Simulation summary

PET-OMat-S (machine-learned potential) gives C15 CaNi2 (Fd-3m) a volume of 15.4 Å³ per atom. r2SCAN gives Hf3ZrO8 (P-42m) (remark: doubtful: two programs disagree under PBEsol) a static dielectric constant ε$_{0}$ of 94.4. PBEsol predicts that TiNb3Ru6Al2 (P-3m1) has a volume of 14.5 Å³ per atom. MACE-MPA-0 (machine-learned potential) gives rutile-type NiF$_{2}$ a G$_{H}$ of 33.20 GPa and a Hill-averaged Young's modulus of 89.80 GPa. In experiments on NiF2 (P42/mnm), the shear modulus is 45.2 GPa (single crystal, Voigt-Reuss-Hill average of measured single-crystal constants). PBEsol gives InGa$_{5}$As$_{3}$Sb$_{3}$ (Cm, #8) a θ$_{D}$^el of 267.7 K. PBE predicts that GeSnS$_{3}$Se (P3m1, #156) has a calculated lowest direct bandgap of 0.795 eV. PET-OMAD-S (machine-learned potential) predicts that Zn2SeTe (R3m) (at 3 GPa) has a volume of 24.0 Å³ per atom. PBE predicts that TaTiN2 (Imm2) (+1% biaxial strain in the (010) plane) has a DOS near E$_{F}$ (about ±0.2 eV) of 0.700 states/eV per atom, a Fermi-surface average of v$_{F}$ of 2.369 10⁵ m/s, an E(ε) − E(0) of 3.985 meV atom⁻¹ and an average in-plane stress (σ$_{xx}$ + σ$_{yy}$)/2 (tensile > 0) of 6.652 GPa. rev-vdW-DF2 gives PbSnS$_{2}$ (P4mm, #99) a volume of 25.4 Å³ per atom. PBE+U gives BaCuF$_{4}$ (Cmc2$_{1}$, #36) a magnetization M of 0.17 μ_B/atom. PBE0 gives In$_{4}$AlP$_{4}$As (Cm, #8) (keeping the In$_{4}$AlP$_{4}$Sb lattice) a calculated lowest direct bandgap of 1.695 eV. PET-OMAD-S (machine-learned potential) gives Pt5Te4 (P21/c) a formation energy from the elements of -0.23 eV atom⁻¹. PBE gives YGa$_{2}$N$_{3}$ (Cmcm, #63) a direction-averaged hole mass m$_{h}$ (harmonic mean) of 0.276 mₑ. MEAM (force field) predicts that Mn$_{2}$FeCo (P4/mmm, #123) has a B$_{0}$ of 166 GPa. PBE gives Li$_{2}$TaVO$_{6}$ (R3, #146) (keeping the Li$_{2}$TaNbO$_{6}$ lattice) a lowest q = 0 optical phonon frequency ν$_{opt}$ (minus sign if imaginary) of 135.7 cm-1. MACE-MPA-0 (machine-learned potential) predicts that Mg$_{3}$STe$_{2}$ (P$\bar{3}$m1, #164) has a B$_{0}$ of 50 GPa. PBEsol predicts that PdBi (P6$_{3}$/mmc, #194) has an ab-plane ρ × λ of 9.473 10⁻¹⁶ Ω m² and a ρλ along the c-axis of 10.90 10⁻¹⁶ Ω m². PBE predicts that hexagonal Mn3Ga (P63/mmc) (remark: not the ground state) has a formation energy from the elements of 0.01 eV atom⁻¹. PBEsol gives Ba$_{3}$Sr (P6$_{3}$/mmc, #194) a unit cell dimension a of 8.622 Å, a cell parameter along the c axis of 7.093 Å, a calculated density of 3.634 g/cm³ and an average nearest-neighbour interatomic distance of 4.310 Å. PBE gives BaNi$_{9}$As$_{5}$ (P6$_{3}$/mmc, #194) a magnetization M of 0.00 μ_B/atom. PBEsol gives InAlGe (P63/mmc) a calculated band gap E$_{g}$ of 0.00 eV. r2SCAN predicts that L12 FeNi$_{3}$ (+1.5% [001] uniaxial strain, lateral dimensions fixed) (remark: doubtful) has a Fermi-surface average of v$_{F}$ of 3.842 10⁵ m/s. PBE gives KHF$_{2}$ (I4/mcm, #140) (under biaxial strain of -1.2% in the (110) plane) a calculated lowest direct bandgap of 7.846 eV. EAM (force field) predicts that NiAg (R$\bar{3}$m, #166) ((11$\bar{2}$0) biaxial strain, ε$_{∥}$ = +3%, ε$_{⊥}$ = 0) has an E(ε) − E(0) of 21.89 meV atom⁻¹ and an average in-plane stress (σ$_{xx}$ + σ$_{yy}$)/2 (tensile > 0) of 7.491 GPa. LDA predicts that Fe$_{2}$Co$_{3}$Cu$_{3}$ (P4mm, #99) ((001) biaxial strain, ε$_{∥}$ = +3.6%, ε$_{⊥}$ = 0) has a DOS near E$_{F}$ (about ±0.2 eV) of 0.866 states/eV per atom, a spin polarisation near the Fermi level of -60.33 % and a maximum site-projected spin moment of 2.835 μB. PBE+D3 predicts that CdZnTe2 (P3m1) has a B$_{0}$ of 43 GPa. PBEsol gives LaNi$_{2}$Ge$_{2}$ (I4/mmm, #139) (uniaxial strain ∥ [001]: +1%) a mean strain normal to the load axis of -0.321 %. PBE predicts that Fe$_{8}$Ni$_{8}$Ga$_{6}$Si$_{7}$ (Fm$\bar{3}$m, #225) has a magnetization M of 0.42 μ_B/atom. PET-OMAD-S (machine-learned potential) predicts that Al$_{4}$PAs$_{2}$Sb (I$\bar{4}$2m, #121) has a volume of 23.6 Å³ per atom. MS2 gives PtZn$_{3}$Se$_{3}$Te (P4/mmm, #123) (remark: doubtful) a DOS near E$_{F}$ (about ±0.2 eV) of 0.238 states/eV per atom. PET-OMat-S (machine-learned potential) predicts that WTaN$_{2}$ (P3m1, #156) has a volume of 12.6 Å³ per atom. r2SCAN predicts that Ge$_{3}$SiO$_{8}$ (C2/m, #12) (+2% [001] uniaxial strain, lateral dimensions fixed) has an average nearest-neighbour interatomic distance of 1.831 Å, a shortest Ge–neighbor distance in the first coordination shell of 1.858 Å and a maximum first-shell bond length around germanium of 1.940 Å.